Computed values

[HSE] Mo2IrAl9 (P312): volume per atom = 14.9 Å³/atom
[HSE] MgHfNi₄ (F-43m): theoretical band gap = 0.00 eV
[r²SCAN] HYSe₂ (R3m): mass per unit volume = 4.126 g cm⁻³, ⟨d_NN⟩ = 2.384 angstrom, a = 3.903 angstrom, mean distance between the hydrogen site and the 6 closest atoms = 2.817 angstrom
[TPSS] CdZn4Te5 (R3m): electron effective mass = 0.09 m0
[r²SCAN] monoclinic LiMnO2 (C2/m) (remark: not the ground state): volume per atom = 9.2 Å³/atom; vs lab value: LiMnO2 (Pmmn): volume 9.23 Å³/atom (diffraction)
[r²SCAN] TiW₄ (P-1): N(E) within ~0.4 eV of E_F = 0.603 states/eV per atom
[GGA-PBEsol] Ti₄ZrCu (P4/mmm): N(E) within ~0.2 eV of E_F = 1.046 states/eV per atom, G_VRH = 44.99 GPa, VRH Young's modulus = 119.8 GPa, elastic modulus C11 = 191.5 GPa, elastic modulus C12 = 64.85 GPa, elastic modulus C13 = 102.2 GPa
[r²SCAN] Li₂AcInSe₃S (Cm): theoretical band gap = 2.47 eV